When a sheet of WMoS2Se2 (Cm, #8) (1 layer thick) is calculated with r²SCAN+D3(BJ), the electron affinity (EA) is 4.04 eV.
When the (100) facet of GaPSe4 (I-4, #82) (film 6.0 angstroms in thickness) is calculated with GGA-PBE, the electron affinity (EA) is 4.17 eV.
When the (001) facet of SnGe2O6 (C2/c, #15) (film 8.0 angstroms in thickness) is calculated with GGA-PBE, the electron affinity (EA) is 5.93 eV.
When a sheet of Sb2SSeTe (P21/m, #11) (thickness of 2 layers) is calculated with PBE+D3, the electron affinity (EA) is 4.36 eV.
We ran DFT-LDA on the (010) facet of In3Ga2P3As2 (Imm2, #44) (film 8.1 angstroms in thickness) and found that its electron affinity (EA) is 4.28 eV.
We ran r²SCAN+D3(BJ) on a sheet of BiSb3Se3Te3 (Cm) (2 layers) and found that its electron affinity (EA) is 4.60 eV.
When the (10-10) surface of Ge3Sn (P-3m1) (14.4 Å film, hydrogen-capped) is calculated with GGA-PBE, the electron affinity (EA) is 4.05 eV.
When the (010) facet of LiGaS2 (lithium gallium sulfide) (Pna21, #33) (film 3.9 angstroms in thickness) is calculated with GGA-PBEsol, the electron affinity (EA) is 3.46 eV.
We ran GGA-PBE on the (11-20) surface of wurtzite AgBr (P63mc) (8.7 Å film) and found that its electron affinity (EA) is 4.33 eV. Experiment gives AgBr (Fm-3m) an electron affinity of 3.5 eV (p-type).
When the (010) facet of In3P2As (Imm2, #44) (film 6.3 angstroms in thickness) is calculated with r²SCAN, the electron affinity (EA) is 4.47 eV.
We ran r²SCAN on a sheet of VCl3 (vanadium(III) chloride) (R-3, #148) (1 layer thick) and found that its electron affinity (EA) is 5.99 eV.
We ran r²SCAN+D3(BJ) on a sheet of α-SnO (P4/nmm) (1 layer) and found that its electron affinity (EA) is 2.37 eV. Experiment gives SnO (P4/nmm) an electron affinity of 3.8 eV (printed film about 4 nm thick, UPS).
We ran r²SCAN on the (110) surface of chalcopyrite CuInS2 (I-42d) (3.9 Å film) and found that its electron affinity (EA) is 3.93 eV. In the lab, CuInS2 (chalcopyrite, I-42d) shows an electron affinity of 4.04 eV.
We ran HSE06@PBE on the (10-10) surface of wurtzite AlN (P63mc) (13.5 Å film) and found that its electron affinity (EA) is 2.62 eV. In experiments on AlN (wurtzite, P63mc), the electron affinity is 1.9 eV (298 K).
When the (010) facet of BaGa2As2 (P21/c, #14) (film 15.2 angstroms in thickness) is calculated with GGA-PBE, the electron affinity (EA) is 3.56 eV.
We ran GGA-PBEsol on the (001) surface of SnOS (P213) (11.5 Å film) and found that its electron affinity (EA) is 5.25 eV.
We ran r²SCAN+rVV10 on a sheet of SnPtS2Se2 (Pm, #6) (1 layer thick) (remark: doubtful) and found that its electron affinity (EA) is 4.65 eV.
We ran HSE06@PBE on a sheet of Sn2SiGeSe8 and found that its electron affinity (EA) is 5.59 eV.
We ran revTPSS on a sheet of In3AlGa2Se6 (remark: doubtful) and found that its electron affinity (EA) is 3.97 eV.
We ran r²SCAN+D3(BJ) on the (100) facet of GaAl2As3 (I-4m2, #119) (film 6.0 angstroms in thickness) and found that its electron affinity (EA) is 4.98 eV.
When a sheet of TiPtSe2Te2 is calculated with rSCAN (remark: doubtful), the electron affinity (EA) is 4.64 eV.
When the (110) facet of α-cesium chloride (film 5.6 angstroms in thickness) is calculated with DFT-LDA, the electron affinity (EA) is 1.21 eV.
We ran GGA-PBEsol on the (010) facet of monoclinic zinc tungstate (film 5.8 angstroms in thickness) and found that its electron affinity (EA) is 4.12 eV.
When a sheet of rucklidgeite (PbBi2Te4) (R-3m, #166) (thickness of 2 layers) is calculated with DFT-LDA, the electron affinity (EA) is 4.66 eV.
When the (11-20) facet of InGaNSb (R3m, #160) (film 7.7 angstroms in thickness) is calculated with r²SCAN, the electron affinity (EA) is 4.47 eV.
When the (11-20) facet of Ba2ScTaS6 (R-3, #148) (film 10.6 angstroms in thickness) is calculated with GGA-PBE, the electron affinity (EA) is 4.88 eV.
When the (11-20) facet of WAlN2 (P3m1, #156) (film 5.9 angstroms in thickness) is calculated with AM05, the electron affinity (EA) is 3.38 eV.
We ran GGA-PBEsol on the (001) facet of ScAlN2 (I41/amd, #141) (film 6.3 angstroms in thickness) and found that its electron affinity (EA) is 2.41 eV.
We ran r²SCAN+D3(BJ)-ATM on the (110) surface of KF (Fm-3m) (20.6 Å film) and found that its electron affinity (EA) is 0.41 eV.
We ran r²SCAN on the (010) facet of SnGeSi4 (Imm2, #44) (d_slab = 12.0 Å, hydrogen termination) and found that its electron affinity (EA) is 3.56 eV.
We ran GGA-PBE on the (010) facet of In3GaN4 (Cm, #8) (film 3.5 angstroms in thickness) and found that its electron affinity (EA) is 4.19 eV.
When a sheet of orthorhombic germanium monoselenide (thickness of 3 layers) is calculated with rev-vdW-DF2, the electron affinity (EA) is 3.82 eV. Experiment gives GeSe (Pnma) an electron affinity of 4.27 eV (ionisation energy less the band gap).